Calculated properties

## monoclinic SnCdO$_{2}$ (Pm, No. 6)
MACE-MPA-0 (machine-learned potential) results
mean atomic volume: 17.4 Å³/atom

## orthorhombic Ce$_{4}$AuPdCu$_{2}$ (Pmmm, No. 47), at 3 GPa
MACE-MPA-0 (machine-learned potential) results
mean atomic volume: 20.6 Å³/atom

## orthorhombic Eu$_{3}$Ag$_{8}$Sn$_{3}$ (Pnnm, No. 58)
PBE+U results
mean atomic volume: 24.1 Å³/atom

## VHfCN (R3m), -1% biaxial strain in the (0001) plane
GGA-PBEsol results
mean atomic volume: 10.1 Å³/atom

## Ba2HfZrO6 (Fm-3m), -1% biaxial strain in the (001) plane
GGA-PBEsol results
mean atomic volume: 14.3 Å³/atom

## TiGe2 (Cmcm)
GGA-PBE results
mean atomic volume: 16.4 Å³/atom
measured: TiGe2 (Fddd): volume 15.97 Å³/atom (diffraction)

## wurtzite AlN (P6$_{3}$mc, No. 186), +1.5% biaxial strain in the (0001) plane
GGA-PBE results
mean atomic volume: 10.9 Å³/atom
measured: unstrained AlN (P63mc): volume 10.43 Å³/atom (diffraction)

## B1 LiCl, +4.5% biaxial strain in the (110) plane
DFT-LDA results
mean atomic volume: 16.3 Å³/atom
measured: unstrained LiCl (Fm-3m): volume 17.00 Å³/atom (diffraction)

## orthorhombic Sr$_{2}$Zr$_{2}$P$_{3}$Cl$_{3}$ (Amm2, No. 38), at 2 GPa
PET-OMAD-S (machine-learned potential) results
mean atomic volume: 22.4 Å³/atom

## rhombohedral MnGeO$_{3}$ (R3c, No. 161), -1.2% biaxial strain in the (0001) plane
rigid-ion Morse (force field) results
mean atomic volume: 9.8 Å³/atom
measured: unstrained MnGeO3 (Pbca): volume 12.07 Å³/atom (diffraction)

## ScVSi2 (Pmma), at 2.5 GPa
GGA-PBE results
mean atomic volume: 15.0 Å³/atom

## Ga5P2As3 (Cm)
PET-OMat-S (machine-learned potential) results
mean atomic volume: 22.6 Å³/atom

## RbO (P63/mmc)
r2SCAN meta-GGA results
mean atomic volume: 20.7 Å³/atom

## monoclinic SnPbCd$_{2}$Zn$_{4}$Te$_{8}$ (Pm, No. 6), +1.2% biaxial strain in the (010) plane
r2SCAN meta-GGA results
mean atomic volume: 33.2 Å³/atom

## hexagonal ordered Mg$_{0.5}$Zn$_{0.5}$O (P-6m2, No. 187), -1% biaxial strain in the (10-10) plane
WC results
mean atomic volume: 11.1 Å³/atom

## orthorhombic Ni$_{3}$Fe (Pmmn, No. 59)
GGA-PBE results
mean atomic volume: 11.1 Å³/atom
measured: Ni3Fe (Pm-3m): volume 11.14 Å³/atom (diffraction)

## monoclinic Ti$_{4}$CoNi$_{3}$Si$_{4}$ (Pm, No. 6)
r2SCAN meta-GGA results
mean atomic volume: 12.9 Å³/atom

## hexagonal TaP (P-6m2, No. 187), -1.2% biaxial strain in the (0001) plane
r2SCAN meta-GGA results
mean atomic volume: 15.6 Å³/atom

## monoclinic InGa$_{2}$AlO$_{6}$ (Cm, No. 8), +2% uniaxial strain along [010]
SevenNet-l3i5 (machine-learned potential) results
mean atomic volume: 11.6 Å³/atom

## trigonal RuZrTiN$_{3}$ (P3m1, No. 156)
PET-OMat-S (machine-learned potential) results
mean atomic volume: 10.5 Å³/atom

## Pt3Zn3Sn2 (Pmm2)
MACE-MPA-0 (machine-learned potential) results
mean atomic volume: 17.2 Å³/atom

## tetragonal NiIn$_{4}$ (I4/mmm, No. 139)
GGA-PBE results
mean atomic volume: 22.5 Å³/atom

## rhombohedral AgBiSe$_{2}$ (R-3m, No. 166), -1.2% biaxial strain in the (11-20) plane
GGA-PBE results
mean atomic volume: 25.0 Å³/atom
measured: unstrained AgBiSe2 (R-3m): volume 24.77 Å³/atom (diffraction)

## Al2PAs (P-4m2), -1% uniaxial strain along [110]
GFN1-xTB (tight binding) results
mean atomic volume: 21.4 Å³/atom